{"compound": "BaMgBiH(1 0 0) surface", "space_group": "P4/nmm", "system": "4.7 Å thick", "method": "HISS", "calculated band gap [eV]": 1.7}
{"compound": "Pt4CuSn", "space_group": "C2/m", "method": "DFT (LDA)", "calculated band gap [eV]": 0.0}
{"compound": "Mg2Cd3S4Se", "space_group": "R3m", "system": "(11-20) surface, 4.1 Å film", "method": "DFT-HSE06", "calculated band gap [eV]": 3.3}
{"compound": "Mg3InO", "space_group": "Pm-3m", "method": "DFT-HSE06", "calculated band gap [eV]": 0.0}
{"compound": "NaLiBe2As2(11-20) surface", "space_group": "P-3m1", "system": "9.5 Å thick", "method": "DFT (LDA)", "calculated band gap [eV]": 1.2}
{"compound": "Ir2Si(0 0 1) surface", "space_group": "Pnma", "system": "15.3 Å thick", "method": "DFT-PBEsol", "calculated band gap [eV]": 0.0}
{"compound": "CuHg2BSe3S", "space_group": "P1", "method": "DFT-HSE06", "calculated band gap [eV]": 0.8}
{"compound": "EuHBr(1 0 0) surface", "space_group": "P4/nmm", "system": "10.1 Å thick", "method": "HISS", "calculated band gap [eV]": 2.9}
{"compound": "V7W2Mo2(1 0 0) surface", "space_group": "C2/m", "system": "10.8 Å thick", "method": "DFT-r2SCAN", "calculated band gap [eV]": 0.0}
{"compound": "SrTiO3(11-20) surface", "space_group": "R-3", "system": "10.7 Å thick", "measured": "bulk SrTiO3 (cubic perovskite, Pm-3m): band gap = 3.2 eV", "method": "HISS", "calculated band gap [eV]": 6.0}
{"compound": "Ag2SnSTe2", "space_group": "Cmc21", "method": "DFT-HSE06", "calculated band gap [eV]": 0.7}
{"compound": "TiPo", "space_group": "P63/mmc", "method": "MS1", "calculated band gap [eV]": 0.0}
{"compound": "Nb3Ga2C", "space_group": "P4132", "system": "(001) surface, 3.5 Å film", "method": "DFT-HSE06", "calculated band gap [eV]": 0.0}
{"compound": "TiNbMoCo", "space_group": "Imm2", "method": "DFT-PBEsol", "calculated band gap [eV]": 0.0}
{"compound": "VRuNiGa(1 0 0) surface", "space_group": "I-4m2", "system": "5.7 Å thick", "method": "DFT-HSE06", "calculated band gap [eV]": 0.0}
{"compound": "Ru2AuAl3", "space_group": "P4/mmm", "system": "(110) surface, 4.3 Å film", "method": "MS0", "calculated band gap [eV]": 0.0}
{"compound": "Ni3Fe(1 0 0) surface", "space_group": "P4/nmm", "system": "6.1 Å thick", "method": "BLYP", "calculated band gap [eV]": 0.0}
{"compound": "Sr2Zn6Ga3(10-10) surface", "space_group": "P-62m", "system": "6.7 Å thick", "method": "DFT-HSE06", "calculated band gap [eV]": 0.0}
{"compound": "HfSnGe2O8", "space_group": "Cmmm", "method": "HISS+SOC", "calculated band gap [eV]": 4.8}
{"compound": "TiSi(0 1 0) surface", "space_group": "Cmcm", "system": "4.7 Å thick", "measured": "bulk TiSi (Pnma): band gap = 0 eV (metallic, no gap)", "method": "DFT-PBEsol", "calculated band gap [eV]": 0.0}
{"compound": "NiAl5(1 1 0) surface", "space_group": "P4/mmm", "system": "5.9 Å thick", "method": "HISS", "calculated band gap [eV]": 0.0}
{"compound": "Pd4Au4Bi", "system": "(100)-oriented slab, approximately 9 Å thick, indexed in the ordered unit cell, with Cd on the outermost Au sites", "method": "DFT-HSE06", "calculated band gap [eV]": 0.0}
{"compound": "ordered PbSe0.5Te0.5", "space_group": "Pmn21", "measured": "PbSe0.5Te0.5 (alloy, Fm-3m): band gap = 0.3 eV (300 K, optical gap)", "method": "HISS", "calculated band gap [eV]": 1.0}
{"compound": "Sc3Sb2S(11-20) surface", "space_group": "P-3m1", "system": "5.9 Å thick", "method": "HISS", "calculated band gap [eV]": 0.0}